| compound | space group | case | theory | result | experimental value |
|---|---|---|---|---|---|
| Ga2Al2SiCO2 | P3m1 | 2 + 2 superlattice | TPSS | DOS near EF (about ±0.4 eV) 0.238 states/eV per atom | - |
| InAlO3 | - | nanosheet, bilayer, 180° twist, O on top of Al | PET-OMat-S+D3(BJ) (machine-learned potential) | interlayer binding energy of the bilayer 0.377 J m-2 | - |
| NbMoSe2S2 | P3m1, #156 | m/n superlattice, m = 2, n = 2 | DFT (LDA) | calculated VBM–CBM gap 0.0 eV | - |
| ZrSnSe2S2 | Cmmm | 3 + 3 superlattice | PET-OMat-S (machine-learned potential) | E_form -0.8 eV atom⁻¹ | - |
| CoNiCu | P3m1 | - | DFT (PBE) | magnetic moment per atom 0.7 μB/atom | - |
| NbP | I41md | - | DFT (PBEsol) | a 3.319 Å; unit-cell edge length c 11.28 Å; density ρ 6.618 g cm⁻³; mean distance to the closest neighbouring atom 2.518 Å; mean separation ⟨d⟩ between phosphorus and its 6 closest neighbors 2.522 Å | a = 3.334, c = 11.378 Å (β, NbAs type), density 6.54 g/cm³ (β, X-ray) |
| Cu3Sn | P63/mmc | - | SevenNet-0 (machine-learned potential) | volume 14 A^3/atom | Cu3Sn (Cmcm): volume 14.29 Å³/atom (293 K, diffraction) |
| AuNiPdSn | P3m1, #156 | - | WC | DOS near EF (about ±0.4 eV) 0.512 states/eV per atom | - |